Simulation summary

Compound  Symmetry  lab value  Theory  Remark  B/G  Longitudinal sound velocity [km s⁻¹]  S-wave velocity VS [km s⁻¹]  Average acoustic velocity [km s⁻¹]  Debye temperature [K]  Minimum lattice thermal conductivity κ_min [W/(m K)]
KSrAsO4·8H2O  I41md  -  r²SCAN  -  2.75  5.17  2.56  2.87  403  1.3
AgMg₂InTe₄  I4̄2m  -  r2SCAN+rVV10  -  3.15  3.47  1.64  1.84  170  0.36
La2Mg4NiAg  Amm2  -  r²SCAN  metallic, and in good metals electrons carry most of the heat  1.98  4.20  2.31  2.57  266  0.59
Sr3Pd2Ag4  C2/m  -  r²SCAN  metallic, and in good metals electrons carry most of the heat  2.68  3.30  1.65  1.85  187  0.43
Ti₂Zn₂Al  Cmmm  -  r²SCAN  metallic, and in good metals electrons carry most of the heat  1.58  6.26  3.66  4.06  486  1.2
Cs₂SrP₂O₆  R3̄m  -  r²SCAN  -  1.94  4.90  2.71  3.02  345  0.85
InSnF₅  Immm  -  r²SCAN  -  3.43  4.63  2.12  2.39  272  0.72
Ti₃Zn₂Al₄  C2/m  -  r²SCAN  metallic, and in good metals electrons carry most of the heat  1.34  7.23  4.42  4.88  583  1.4
EuBN₂  R3̄c  -  r²SCAN  -  2.28  5.62  2.96  3.30  431  1.2
Tm₂OS₂  P2₁/c  -  r²SCAN  -  2.06  4.76  2.58  2.88  326  0.79
SiS2-type beryllium bromide  -  -  r2SCAN+rVV10  -  1.63  2.48  1.44  1.60  160  0.34
Ba₃P₄  Fdd2  -  r2SCAN+rVV10  -  1.86  4.00  2.24  2.49  240  0.49
Zr₆Co₁₆Si₇ G phase  -  -  r²SCAN  metallic, and in good metals electrons carry most of the heat  1.63  6.81  3.96  4.39  560  1.5
fcc Pr  Fm-3m  Pr (P63/mmc): transverse speed of sound 1.51 km/s; Pr (hexagonal, P63/mmc): longitudinal speed of sound 2700 m/s; Pr (phase not stated): Debye temperature 152 K (low-temperature limit (0 K))  r²SCAN  metallic, and in good metals electrons carry most of the heat  2.16  2.84  1.52  1.70  152  0.30
BiZnIn2O6  R3  -  r²SCAN  -  2.86  5.40  2.64  2.96  377  1.1
Ca₂CoCuN  P4/mmm  -  r²SCAN  metallic, and in good metals electrons carry most of the heat  1.73  5.73  3.27  3.64  417  1.0
BiGa₂AlSe₆  C2/c  -  r2SCAN+rVV10  -  2.42  2.44  1.26  1.41  137  0.30
SrHo₂O₄  Pnma  -  r²SCAN  -  1.77  5.30  3.01  3.35  410  1.1
magnesium aluminate  P3m1  MgAl2O4 (spinel, Fd-3m): longitudinal speed of sound 9.93 km/s (isotropic polycrystalline average), transverse speed of sound 5.494 km/s (single crystal, 298 K, Hill average from single-crystal elastic constants), Debye temperature 864 K (single crystal, 298 K, from elastic constants, natural, quenched, cation-disordered)  r²SCAN  -  1.83  9.81  5.52  6.14  865  2.6
ordered HgSe₀.₂₅S₀.₇₅  Pmn2₁  -  r2SCAN+rVV10  -  4.45  3.09  1.29  1.45  145  0.36
ScNiRuSi2  I-4m2  -  r²SCAN  metallic, and in good metals electrons carry most of the heat  1.95  6.93  3.83  4.26  519  1.4
Ba4Au3Ga  Pmm2  -  r²SCAN  metallic, and in good metals electrons carry most of the heat  2.64  2.48  1.24  1.39  128  0.26
Ca₂Pt₂Bi  C2/c  -  r²SCAN  metallic, and in good metals electrons carry most of the heat  2.75  3.37  1.67  1.87  196  0.46
CaLa₁₄Mg  P4/mmm  -  r²SCAN  metallic, and in good metals electrons carry most of the heat  1.26  2.83  1.76  1.94  172  0.31